DFT results

Li4Ti5O12 [No. 15], substitutional gallium on the titanium site (site 1 of 3), 1 in 10
functional: HSE
remark: doubtful
theoretical maximum gap around the Fermi energy: 2.393 eV
observed: Li4Ti5O12 (alloy, Fd-3m): band gap = 3.14 eV (film, 295 K, spectroscopic ellipsometry)